DFT results

Ti6GaPb in P-6m2, +1% uniaxial strain along [11-20] by r²SCAN -> elastic strain energy 0.209 meV atom⁻¹, axial stress under uniaxial loading (tensile positive) 0.506 GPa
S6Sn2Ti, sheet, biaxial in-plane strain ε = +2.25% by PBE -> VBM depth below vacuum 6.59 eV
Cu2FI in P3m1 by PBEsol -> crystallographic density Dx 6.129 g/cm^3, ⟨dNN⟩ 2.218 angstrom, lattice constant a 4.009 angstrom, average of the 4 shortest interatomic distances from the F site 2.268 angstrom
L10 FeNi in P4/mmm by r2SCAN+rVV10 -> V/N 11.1 A^3/atom; vs lab value: volume = 11.49 Å³/atom (diffraction)